With PET-OMAD-S+D3(BJ) (machine-learned potential), we obtain for CuScSe2 (P3m1) a V/N of 19 Å^3/atom.
With HSE06+D3, we obtain for rhombohedral Ga3InTe4 (R3m, No. 160) a V/N of 32 Å^3/atom.
With GGA-PBEsol, we obtain for hexagonal Nb3Ta4 (P6/mmm, No. 191) a V/N of 18 Å^3/atom.
Calculations on trigonal SnHf2S5Se (P3m1, No. 156) with r²SCAN+D3(BJ) yield a V/N of 23 Å^3/atom.
With MACE-MPA-0 (machine-learned potential), we obtain for HfTi3C2N2 (Pmmm) (-1% biaxial strain in the (001) plane) a V/N of 10 Å^3/atom.
Calculations on tetragonal MoWNbTa (P4mm, No. 99) with PET-MAD-S 1.6 (machine-learned potential) yield a V/N of 17 Å^3/atom.
With GGA-PBEsol, we obtain for trigonal GaSc2F9 (P-3m1, No. 164) (-1.2% uniaxial strain parallel to [0001]) a V/N of 15 Å^3/atom.
Experimentally, unstrained CuInO2 (R-3m) has a volume of 13.60 Å³/atom (diffraction). Calculations on 3R-copper indium oxide (-1.5% uniaxial strain parallel to [1-100]) with GGA-PBEsol yield a V/N of 14 Å^3/atom.
With MACE-MPA-0 (machine-learned potential), we obtain for tetragonal In3P2Sb (I4/mmm, No. 139) a V/N of 24 Å^3/atom.
With GGA-PBEsol, we obtain for monoclinic Pd2TiZrSi4 (Pm, No. 6) a V/N of 15 Å^3/atom.
Calculations on tetragonal Pt4Zr2HfSb4 (I-42m, No. 121) with r²SCAN yield a V/N of 23 Å^3/atom.
With GGA-PBEsol, we obtain for Y3IrAl3SnGe (P-6) a V/N of 20 Å^3/atom.